Calculated properties

CdMg2ZnO4 [Pm] | GGA-PBEsol | volume 12.9 Å³/atom
As2 Ga3 P1 [P3m1] | GGA-PBE | volume 22.7 Å³/atom
Ag1 Na1 O1 [P4$_{2}$/mmc] | SevenNet-l3i5 (machine-learned potential) | volume 15.6 Å³/atom [experimental value: Ag1 Na1 O1 (I-4m2): volume = 17.37 Å³/atom (diffraction)]
La1 O8 V2 Y1 [I$\bar{4}$m2] | GGA-PBEsol | volume 14.0 Å³/atom